Calculated properties

Task: estimate the HSE12 result for Hg₂PoTe [P4/mmm, tetragonal] (+3% strain along the [110] axis, no transverse cell relaxation).
Answer: calculated energy band gap 0.00 eV

Task: estimate the HSE06 result for Y₆O₃N₂ [C2/m, monoclinic] (at the lattice parameters of Sc₆O₃N₂).
Answer: calculated energy band gap 0.00 eV

Task: estimate the r2SCAN-L result for ScZr₅ [Cm, monoclinic].
Answer: calculated energy band gap 0.00 eV

Q: What does HSE06 give for KAgCl₃ [R3̄c, rhombohedral] (biaxial ε∥ = +0.8%, (0001) plane)?
A: The calculated energy band gap is 0.00 eV.

Task: estimate the HISS result for S [I4/mmm] (at 1 GPa).
Answer: calculated energy band gap 0.00 eV
When S (orthorhombic, Fddd) at ambient pressure is measured, the band gap is 2.6 eV.

Task: estimate the optPBE-vdW result for YRu3AlSn [P6/mmm].
Answer: calculated energy band gap 0.00 eV

Task: estimate the HSE06 result for Ba2MnNiAs2N [P1] (spins parallel).
Answer: calculated energy band gap 0.00 eV

Q: What does AM05 give for SbTe [Fm3̄m, cubic] (at the lattice parameters of AsTe)?
A: The calculated energy band gap is 0.00 eV.

Task: estimate the HSE12s result for Mn₅Ga₂Ge [I4̄m2, tetragonal] (biaxial ε∥ = -1%, (001) plane) (remark: not the ground state).
Answer: calculated energy band gap 0.00 eV

Task: estimate the vdW-DF-cx result for VCoSi [Pnma] (+3.6% shear strain between [100] and [010]).
Answer: calculated energy band gap 0.00 eV

Q: What does M06-SX give for LiSbS2 [Pnma]?
A: The calculated energy band gap is 2.66 eV.

Q: What does HSE06 give for InAl₆BN₈ [P3m1, trigonal]?
A: The calculated energy band gap is 2.58 eV.

Q: What does PBEsol give for Cd5MgS5Te [P3m1]?
A: The calculated energy band gap is 0.00 eV.

Q: What does HSE06 give for MnS₂ [P6₃mc, hexagonal] (-3.6% biaxial strain in (0001), no Poisson relaxation)?
A: The calculated energy band gap is 0.00 eV.
In experiments on unstrained MnS2 (Pa-3), the band gap is 2.0 eV (approximate value quoted from Zhou et al.).

Task: estimate the HSE06 result for Cd₃CaO₄ [Cmmm, orthorhombic] (biaxial ε∥ = -0.5%, (001) plane).
Answer: calculated energy band gap 1.55 eV

Q: What does r2SCAN give for willemite-II Si₃N₄ [I4̄3d, cubic] (biaxial ε∥ = +0.5%, (001) plane)?
A: The calculated energy band gap is 4.68 eV.
When unstrained Si3N4 (amorphous) is measured, the band gap is 5.0 eV (298 K).

Q: What does PBEsol give for AgCuZnGeTe₄ [I4̄, tetragonal] (+2% biaxial strain in (001), no Poisson relaxation)?
A: The calculated energy band gap is 0.00 eV.

Task: estimate the HSE06+D3 result for C₄H₅N₃O₂ [P1, triclinic].
Answer: calculated energy band gap 3.39 eV

Task: estimate the PBEsol result for RbYbSe₂ [R3̄m, rhombohedral] (+1% biaxial strain in (0001), no Poisson relaxation) (remark: doubtful: two programs disagree under PBEsol).
Answer: calculated energy band gap 0.00 eV

Q: What does HISS give for CaInZnSi₂ [I4̄m2, tetragonal]?
A: The calculated energy band gap is 0.00 eV.

Task: estimate the HSE06 result for Rb₂SrCaAsP [Pm, monoclinic] (uniaxial strain ε = -1.5% along [100]).
Answer: calculated energy band gap 1.82 eV

Task: estimate the HSE06 result for Rb₂LiAuH₆ [I4/mmm, tetragonal] (uniaxial strain ε = +0.5% along [100]).
Answer: calculated energy band gap 3.62 eV

Task: estimate the optB88-vdW result for BaNbP₂ [R3̄m, rhombohedral].
Answer: calculated energy band gap 0.00 eV

Q: What does HSEsol give for CaGe4O9 [C2] (+1% biaxial strain in the (010) plane)?
A: The calculated energy band gap is 4.94 eV.